Calculated properties

According to DFT-r2SCAN, Cd2MgPrCsS5 [P3m1, trigonal] has a volume of 27.4 Å³ per atom.

At the DFT-r2SCAN level, calcium tantalum nitride (Ca6Ta7N14) [P63/m, hexagonal] shows a volume of 12.3 Å³ per atom.

According to DFT-r2SCAN, IrBO3 [R-3c, rhombohedral] has a volume of 9.2 Å³ per atom.

At the r2SCAN+rVV10 level, Pt2HfS6 [C2/m] shows a volume of 20.7 Å³ per atom.

At the r2SCAN+U level, Ba16Mn8O25 [P2] shows a volume of 17.6 Å³ per atom.

At the DFT-r2SCAN level, FeSi-type MnSi shows a volume of 11.8 Å³ per atom. Measurements on it find a volume of 11.82 Å³/atom (diffraction).

At the DFT-r2SCAN level, Mg2ZnSb2 [P3m1] shows a volume of 24.7 Å³ per atom.

At the DFT-r2SCAN level, Nb2HfON4 [Cmc21, orthorhombic] shows a volume of 13.2 Å³ per atom.

At the DFT-PBEsol level, calcium cobalt silicide (CaCo2Si2) [I4/mmm, tetragonal] shows a volume of 14.5 Å³ per atom.

At the r2SCAN+rVV10 level, ZnN2O6 [R-3, rhombohedral] shows a volume of 10.7 Å³ per atom.

According to DFT-r2SCAN, zinc iron titanium oxide (Zn3FeTi4O12) [R3, rhombohedral] has a volume of 10.3 Å³ per atom.

At the DFT-r2SCAN level, MoO2F [P4/mmm, tetragonal] shows a volume of 14.4 Å³ per atom.

According to r2SCANh, silver copper indium sulfide (AgCuIn2S4) [I-4, tetragonal] has a volume of 22.8 Å³ per atom.

At the DFT-r2SCAN level, intermetallic NiCu3Zn2 [P4/mmm, tetragonal] shows a volume of 11.8 Å³ per atom.

According to DFT-r2SCAN, Ca4AgO5 [I4/m] has a volume of 13.5 Å³ per atom.

According to DFT-r2SCAN, intermetallic Pt2Ga2Al [P-3m1, trigonal] has a volume of 16.2 Å³ per atom.

According to r2SCAN+rVV10, strontium arsenide (SrAs) [P-62m, hexagonal] has a volume of 30.6 Å³ per atom.

According to r2SCAN+rVV10, ZrCs3TeBr5 [Cmmm, orthorhombic] has a volume of 40.9 Å³ per atom.

According to DFT-r2SCAN, cobalt nickel silicide (CoNi7Si8) [P-1, triclinic] has a volume of 11.8 Å³ per atom.

At the DFT-HSE06 level, rhombohedral NbScPb2O6 [R3, rhombohedral] shows a volume of 13.7 Å³ per atom.

At the DFT-r2SCAN level, Zn2AgBO4 [I-42m, tetragonal] shows a volume of 10.4 Å³ per atom.

At the r2SCAN+U level, cesium bismuth iron oxide (Cs4BiFeO6) [Pmmn, orthorhombic] shows a volume of 21.2 Å³ per atom.

According to DFT-r2SCAN, indium hafnium sulfide (In6HfS8) [Fm-3m, cubic] has a volume of 23.2 Å³ per atom.

At the DFT-r2SCAN level, manganese titanium selenide (MnTiSe2) [P-6m2, hexagonal] shows a volume of 18.6 Å³ per atom.